Computed values

1. HgAc4MgGe2 (space group R-3m): PET-OMat-S (machine-learned potential) (remark: without LO-TO splitting) ω_max(Γ) 182 1/cm
2. Rh2YSi2 (space group I4/mmm), at 2 GPa: DFT-PBEsol calculated band gap 0.00 eV
3. AlMo3 (space group Fm-3m): EAM (force field) shear modulus (VRH average) 75.12 GPa, Hill Young's modulus E_H 196.7 GPa, C11 271.9 GPa, C12 121.9 GPa, C44 75.20 GPa, isotropic Poisson ratio (VRH) 0.309
4. ordered NbAs0.25P0.75 (space group Cm): PET-OMAD-S (machine-learned potential) shear modulus (VRH average) 88.64 GPa, Hill Young's modulus E_H 226.9 GPa, maximum phonon frequency at Γ (simulation cell) 378.4 1/cm, energy relative to the ordered Pmm2 structure 5.900 meV/atom
5. Mo6W (space group R-3): EAM (force field) average volume per atom 15.7 Å³/atom
6. SrZnH2F2 (space group Cmmm): DFT-PBE calculated direct band gap 0.842 eV
7. cristobalite-like GeSe2 (space group I-42d), -1.6% uniaxial strain along [100]: DFT-r2SCAN calculated band gap 1.64 eV [experiment: unstrained GeSe2 (amorphous): optical gap = 2.25 eV]
8. Sb (space group Im-3m): DFT (LDA) (remark: doubtful: it includes the strain energy of another functional's geometry) total energy with respect to the Pm-3m structure 156.9 meV/atom
9. GeSi6C7 (space group I-4m2): DFT-PBE m_h* (harmonic average over directions) 0.488 m_e
10. Hg6AgAu (space group R-3m): PET-OMat-S (machine-learned potential) (remark: doubtful: it relaxed to a cell whose proportions differ from the given one's by over 8%) formation enthalpy 0.09 eV/atom
11. MnTe2 (space group P63/mmc): LDA (VWN) magnetic moment per atom 0.80 μ_B/atom
12. CrAgTe2 (space group R3m), +3% biaxial strain in the (0001) plane: DFT-PBE strain perpendicular to the (0001) plane -2.617 %
13. WHfN2 (space group P-6), +2.4% biaxial strain in the (0001) plane: DFT-PBE average volume per atom 12.1 Å³/atom
14. InAl2Sc3N6 (space group Pmm2): vdW-DF2 CBM effective mass 0.46 m_e
15. BiSnInAg9 (space group P3m1), +1% biaxial strain in the (0001) plane: DFT-PBE strain perpendicular to the (0001) plane -1.150 %
16. AlGa5As6 (space group Cm), +1% biaxial strain in the (001) plane: vdW-DF-cx m_h* (harmonic average over directions) 0.089 m_e
17. ZrSSe (space group C2/m), +1.5% uniaxial strain along [010], other dimensions held: HSE06@PBE calculated direct band gap 1.394 eV
18. MoWS2Se2 (space group Pm): DFT (LDA) calculated band gap 0.79 eV [experiment: MoWS2Se2 (alloy, P63/mmc): optical gap = 1.74 eV (nanostructure, UV-Vis absorbance)]
19. Ga2Cd3Pt3 (space group Pmm2), +0.8% uniaxial strain along [001]: DFT-PBE average volume per atom 18.6 Å³/atom
20. InAlAsBi (space group R3m), on the lattice of InAlAsSb: DFT-PBE calculated band gap 0.00 eV
21. Al3LaBa2O9 (space group P-3m1), on the lattice of Ba2LaFe3O9: revPBE (remark: doubtful) density of states N(E) averaged over approximately E_F ± 0.4 eV 0.546 states/eV per atom
22. HgMn4V3O12 (space group R-3): PBE+U average volume per atom 10.9 Å³/atom
23. AlInPSb (space group P3m1): DFT-PBEsol (remark: doubtful: so small a gap may close between the k-points) calculated band gap 0.08 eV
24. Hf3S5Se (space group P3m1): optB88-vdW (remark: doubtful: it includes the strain energy of another functional's geometry) formation enthalpy -1.77 eV/atom
25. argutite (GeO2), +6.75% shear strain between [100] and [001]: DFT-PBEsol lowest optical phonon frequency at Γ (imaginary shown as negative) 147.0 1/cm, direction-averaged optical dielectric constant 4.420, mean long-wavelength refractive index 2.102 [experiment: unstrained GeO2 (P42/mnm): electronic permittivity = 4.1 (in the basal plane); unstrained GeO2 (tetragonal, rutile, P42/mnm): refractive index = 2.05]
26. NbW2MoSi8 (space group Cmmm): PET-OMat-S (machine-learned potential) formation enthalpy -0.40 eV/atom
27. SiGe2N4 (space group P21/m): DFT (LDA) average volume per atom 11.3 Å³/atom
28. ordered Hf0.5Ti0.5S2 (space group P21/m): DFT-PBE (remark: doubtful) m_h* (harmonic average over directions) 0.458 m_e
29. Ga3InN3As (space group P3m1): PET-OMat-S (machine-learned potential) lowest optical phonon frequency at Γ (imaginary shown as negative) 59.65 1/cm
30. AgO (space group P42/mmc): DFT-PBE density of states N(E) averaged over approximately E_F ± 0.2 eV 0.431 states/eV per atom, mean Fermi speed 3.669 10⁵ m/s
31. MgI2 (space group P63/mmc): DFT-PBEsol mass per unit volume 3.821 g/cm3, average nearest-neighbour interatomic distance 2.828 Å, lattice parameter along the a axis 4.991 Å, unit cell dimension c 11.20 Å, average I-site bond length (first coordination sphere) 2.849 Å [experiment: MgI2 (P-3m1): density = 4.43 g/cm³ (observed density)]
32. Hf2Ti5N7 (space group Immm), -2.4% biaxial strain in the (001) plane: GFN1-xTB (tight binding) energy relative to the unstrained structure 12.51 meV/atom, mean in-plane stress σ_∥ (positive = tensile) -10.17 GPa